L12 PbPd3 was studied in LAK, where its V/N equals 18.5 A^3/atom. As measured, it has a volume of 16.16 Å³/atom (diffraction).
orthorhombic PtCe (#63) was studied in DFT-PBE, where its V/N equals 23.7 A^3/atom. In experiments on it, the volume is 23.78 Å³/atom (diffraction).
monoclinic Al4BaSe7 (#7) was studied in r²SCAN+D4, where its V/N equals 26.3 A^3/atom. In experiments on it, the volume is 25.32 Å³/atom (93 K, diffraction).
Within DFT (LDA), orthorhombic CuEr2BaO5 (#62) is found to have a V/N of 12.6 A^3/atom. As measured, it has a volume of 13.53 Å³/atom (diffraction).
Within DFT (r2SCAN), m-VLaO4 is found to have a V/N of 13.9 A^3/atom. Measurements on it find a volume of 13.91 Å³/atom (diffraction).
cubic AgY (#221) was studied in hybrid DFT (HSE06), where its V/N equals 24.2 A^3/atom. When AgY (Pm-3m) is measured, the volume is 23.70 Å³/atom (diffraction).
β-AgI (P63mc) was studied in r²SCANh, where its V/N equals 35.7 A^3/atom. In the lab, it shows a volume of 34.03 Å³/atom (diffraction).
Within vdW-DF3-opt2, pyrite-type ZnS2 is found to have a V/N of 17.5 A^3/atom.
Within r²SCAN+D3, body-centered cubic Li is found to have a V/N of 20.1 A^3/atom. Measurements on it find a volume of 21.05 Å³/atom (20 K, diffraction).
wurtzite ZnO (#186) was studied in DFT (LDA), where its V/N equals 11.3 A^3/atom. When it is measured, the volume is 11.90 Å³/atom (293 K, diffraction).
rhombohedral ReCl3 (#166) was studied in PBE0 (remark: it relaxed far from the starting structure), where its V/N equals 31.6 A^3/atom. Experiment gives ReCl3 (R-3m) a volume of 26.13 Å³/atom (diffraction).
Within hybrid DFT (HSE06), Ruddlesden–Popper Ti2Sr3O7 is found to have a V/N of 12.8 A^3/atom. Experimentally, Ti2Sr3O7 (I4/mmm) has a volume of 12.92 Å³/atom (diffraction).
Heusler SnMnNi2 was studied in OFR2, where its V/N equals 13.4 A^3/atom. As measured, it has a volume of 13.85 Å³/atom (diffraction).
RbCuZrSe3 (Cmcm) was studied in DFT-PBEsol, where its V/N equals 24.6 A^3/atom.
monoclinic In2Ag2GeSe6 (#9) was studied in r²SCAN+D3, where its V/N equals 26.1 A^3/atom. When it is measured, the volume is 25.76 Å³/atom (diffraction).
Within B3LYP, rock-salt EuS (#225) is found to have a V/N of 27.7 A^3/atom. Measurements on EuS (Fm-3m) find a volume of 26.58 Å³/atom (diffraction).
monoclinic ZrO2 was studied in DFT-PBEsol, where its V/N equals 11.6 A^3/atom. In experiments on ZrO2 (P21/c), the volume is 11.88 Å³/atom (diffraction).
CdSb-type ZnAs was studied in RPBE, where its V/N equals 20.8 A^3/atom. In experiments on it, the volume is 19.46 Å³/atom (100 K, diffraction).
Within revPBE, skutterudite IrAs3 is found to have a V/N of 20.0 A^3/atom. In experiments on IrAs3 (Im-3), the volume is 18.97 Å³/atom (diffraction).
pyrite-type MnTe2 (#205) was studied in AM05, where its V/N equals 21.4 A^3/atom. Experiment gives it a volume of 27.89 Å³/atom (diffraction).
antifluorite Li2Se (#225) was studied in PET-OMat (a learned potential that was trained on PBE), at its own relaxed structure and not DFT's, where its V/N equals 18.0 A^3/atom. In experiments on it, the volume is 18.05 Å³/atom (diffraction).
hexagonal La2O2S (P-3m1) was studied in PBE0, where its V/N equals 19.7 A^3/atom. Measurements on it find a volume of 19.70 Å³/atom (diffraction).
tetragonal Mn3O4 (#141) was studied in B3LYP, where its V/N equals 11.5 A^3/atom. Experiment gives Mn3O4 (I41/amd) a volume of 11.16 Å³/atom (diffraction).
hexagonal MnYO3 (#185) was studied in B3LYP, where its V/N equals 12.6 A^3/atom. Measurements on MnYO3 (P63cm) find a volume of 12.41 Å³/atom (293 K, diffraction).
chalcopyrite SnZnAs2 was studied in DFT-PBE, where its V/N equals 26.3 A^3/atom. In experiments on it, the volume is 25.04 Å³/atom (diffraction).
trigonal Na2SO3 (#147) was studied in AM05, where its V/N equals 13.6 A^3/atom. Measurements on Na2SO3 (P-3) find a volume of 13.10 Å³/atom (diffraction).
Within vdW-DF-cx, CoP2 (P21/c) is found to have a V/N of 12.8 A^3/atom.
orthorhombic NbCsB2O6 (#31) was studied in MS2, where its V/N equals 14.8 A^3/atom. Experimentally, it has a volume of 14.58 Å³/atom (diffraction).
rhombohedral K2MgC2O6 (#166) was studied in r²SCAN0, where its V/N equals 11.8 A^3/atom.
titanite-type CaSi2O5 (C2/c) was studied in r²SCAN+D3, where its V/N equals 9.9 A^3/atom. Experiment gives it a volume of 10.00 Å³/atom (diffraction).
Within revPBE+D3, NaAl11O17 (P63/mmc) is found to have a V/N of 10.7 A^3/atom. In the lab, it shows a volume of 10.53 Å³/atom (diffraction).
Within DFT-PBE, spinel Cr2ZnO4 is found to have a V/N of 10.5 A^3/atom. Experiment gives it a volume of 10.32 Å³/atom (298 K, diffraction).